As measured, Ba3V2O8 (R-3m) has a = 5.762, c = 21.29 Å (Sr3(PO4)2 type, single crystal, X-ray diffraction). When palmierite-type barium orthovanadate is calculated with PBE0, the unit cell dimension a is 5.801 Å and the lattice parameter c is 21.255 Å.

As measured, NdB6 (Pm-3m) has a = 4.128 Å (cubic). When NdB6 (neodymium hexaboride) in Pm-3m, no. 221 is calculated with r2SCAN+D3, the unit cell dimension a is 4.115 Å.

Measurements on SnMgSrSe4 (Fdd2) find a = 21.76, b = 21.858, c = 13.406 Å (293 K, diffraction, on the paper's own axes). When SnMgSrSe4 in Fdd2, no. 43 is calculated with r2SCAN+rVV10, the unit cell dimension a is 21.787 Å, the lattice parameter b is 21.918 Å and the lattice parameter c is 13.425 Å.

In experiments on KH (Fm-3m), a = 5.7 Å (B1). We ran B3LYP on KH in Fm-3m and found that its unit cell dimension a is 5.708 Å.